First-principles data

Calculations on NCl (P-1) with PET-OMat-S (machine-learned potential) (remark: doubtful: it includes the strain energy of another functional's geometry) yield a formation energy per atom of -0.18 eV/atom.

Calculations on GaSbSeTe2 (C2) with PBEsol yield a formation energy per atom of -0.12 eV/atom.

With PBEsol, we obtain for NbMo2Se2Te4 (P3m1) (remark: doubtful: it includes the strain energy of another functional's geometry) a formation energy per atom of -0.41 eV/atom.

Calculations on Fe5PtPdNi3 (P4mm) with N12 yield a formation energy per atom of -0.01 eV/atom.

With LDA, we obtain for TiCo2CuAlGa (Pmm2) (Pmm2 chemical order, 0% hetero-pairs) (remark: doubtful: it includes the strain energy of another functional's geometry) a formation energy per atom of -0.41 eV/atom.

Calculations on V2CoNiSi2 (P-4m2) with optB88-vdW (remark: doubtful: it includes the strain energy of another functional's geometry) yield a formation energy per atom of -0.41 eV/atom.

Calculations on Y3FeIn5 (P-62m) with LDA (remark: not the ground state) yield a formation energy per atom of -0.47 eV/atom.

Calculations on tin ditelluride (P63mc) with optB88-vdW (remark: doubtful: it relaxed to a cell whose proportions differ from the given one's by over 8%) yield a formation energy per atom of -0.14 eV/atom.

Calculations on NbWRu2Ni2 (Imm2) with TM (remark: doubtful: it includes the strain energy of another functional's geometry) yield a formation energy per atom of 0.01 eV/atom.

With SevenNet-l3i5 (machine-learned potential), we obtain for HfNi3 (Pmmn) a formation energy per atom of -0.50 eV/atom. As measured, HfNi3 (P63/mmc) has a formation enthalpy of -200 kJ/mol, or -0.52 eV per atom.

With TPSS, we obtain for SnHfMoS6 (P3m1) (remark: doubtful: it includes the strain energy of another functional's geometry) a formation energy per atom of -0.80 eV/atom.

With r2SCAN, we obtain for lithium rhodate(IV) (Immm) a formation energy per atom of -1.61 eV/atom.

With GAM, we obtain for Ta2WS4Te2 (P3m1) (remark: doubtful: it includes the strain energy of another functional's geometry) a formation energy per atom of -0.30 eV/atom.

With r2SCAN, we obtain for MgCdZnSe2S (P1) (P1 chemical order, 50% hetero-pairs) a formation energy per atom of -1.04 eV/atom.

With r2SCAN+rVV10, we obtain for SbCr2AlO6 (R3) a formation energy per atom of -2.24 eV/atom.

With r2SCAN, we obtain for ThSi2-type YSi2 (I41/amd) a formation energy per atom of -0.58 eV/atom.

With LDA, we obtain for SrPbHf2O6 (Imm2) (remark: doubtful: it includes the strain energy of another functional's geometry) a formation energy per atom of -3.35 eV/atom.

With PET-OMat-S (machine-learned potential), we obtain for Cd3Sn2Se2Te3 (C2/m) a formation energy per atom of -0.36 eV/atom.

Calculations on Hf2TiSe3Te3 (Cm) with rev-vdW-DF2 yield a formation energy per atom of -1.06 eV/atom.

With r2SCAN, we obtain for Li6PSe5Cl (F-43m) a formation energy per atom of -1.10 eV/atom.

With HSE06, we obtain for Ce3GeN (Pm-3m) (remark: doubtful: it includes the strain energy of another functional's geometry) a formation energy per atom of -1.33 eV/atom.

With PET-MAD-S 1.6 (machine-learned potential), we obtain for B13P2 (R-3m) a formation energy per atom of -0.02 eV/atom. In the lab, it shows a formation enthalpy of -167 kJ/mol (298 K).

With r2SCAN+rVV10, we obtain for CuGeOS (P4/nmm) a formation energy per atom of -0.57 eV/atom.

Calculations on Cu2AlBSe4 (I-4) with HSE06 yield a formation energy per atom of -0.52 eV/atom.

Calculations on Pt4Cu2InGa (I4/mmm) with HSE06 (remark: doubtful: it includes the strain energy of another functional's geometry) yield a formation energy per atom of -0.56 eV/atom.

With r2SCAN, we obtain for CaSc2FeO6 (R-3) a formation energy per atom of -2.89 eV/atom.

Calculations on Ru3Cu2Co7 (P3m1) with BEEF-vdW (remark: doubtful: it includes the strain energy of another functional's geometry) yield a formation energy per atom of 0.17 eV/atom.

Calculations on Nb4RuCo4Ni (P4/mmm) with LDA (remark: doubtful: it includes the strain energy of another functional's geometry) yield a formation energy per atom of -0.08 eV/atom.

With TPSS, we obtain for K8NaLi3As4 (Imm2) (remark: doubtful: it includes the strain energy of another functional's geometry) a formation energy per atom of -0.43 eV/atom.

With r2SCAN, we obtain for Sr4TeSe3 (Imma) a formation energy per atom of -2.27 eV/atom.

Calculations on La4Al2O (I4/mmm) with LDA yield a formation energy per atom of -0.98 eV/atom.

Calculations on LaCuO2 (P63/mmc) with AM05 yield a formation energy per atom of -2.25 eV/atom.